Calculated properties

compound & symmetry & case & observed & method & remark & result \\
\hline
manganese tin selenide (MnSnSe3) & R3, no. 146 & under uniaxial strain of +1% in the [0001] direction & - & HSE & - & net magnetic moment 0.76 μB per atom \\
GeSi3Ti4 & Pmmm, no. 47 & - & - & optB88-vdW & - & density of states within about 0.4 eV of the Fermi level 0.597 states/eV per atom \\
Ba3Au2O6 & I4/mmm & - & - & r²SCAN & - & volume 16.9 Å³ per atom \\
WN & P63mc & at 8 GPa & - & r2SCAN+SOC & - & calculated band gap 0.00 eV \\
tungsten molybdenum selenide (WMoSe4) & P-6m2, no. 187 & +2.4% equibiaxial strain in (0001) & - & DFT-LDA & - & volume 20.1 Å³ per atom \\
cadmium mercury zinc selenide (Cd3Hg3Zn2Se8) & Cmm2, no. 35 & +2.4% equibiaxial strain in (001) & - & r²SCAN & without LO-TO splitting & highest zone-center phonon frequency 199 cm⁻¹ \\
magnesium zinc oxide (Mg3ZnO4) & R-3m, no. 166 & - & - & r²SCAN & - & formation energy -2.61 eV per atom \\
AsMg2O12Sb3 & Cmm2, no. 35 & - & - & r²SCAN & - & hole mass (harmonic mean over directions) 1.763 m_e; shear modulus (Hill average) 113.0 GPa; Young's modulus (Hill average) 283.4 GPa; Poisson's ratio (Hill average) 0.254; longitudinal speed of sound in a polycrystal 7.656 km/s \\
C15 HfZn2 & Fd-3m, no. 227 & - & volume 16.34 Å³/atom (diffraction) & GGA-PBE & - & volume 16.5 Å³ per atom \\
scandium cadmium indium oxide (ScCdInO4) & R3m, no. 160 & - & - & MACE-MPA-0+D3(BJ) (machine-learned potential) & - & elastic constant C44 20.23 GPa; Poisson's ratio (Hill average) 0.387; longitudinal speed of sound in a polycrystal 5.571 km/s; transverse speed of sound in a polycrystal 2.388 km/s; elastic Debye temperature 333.9 K \\
HgZnSeTe & R3m & - & - & MACE-MPA-0 (machine-learned potential) & - & formation energy -0.38 eV per atom \\
GeN4Si2 & P21/m, no. 11 & +1.2% equibiaxial strain in (100) & - & GFN1-xTB (tight binding) & - & volume 12.0 Å³ per atom \\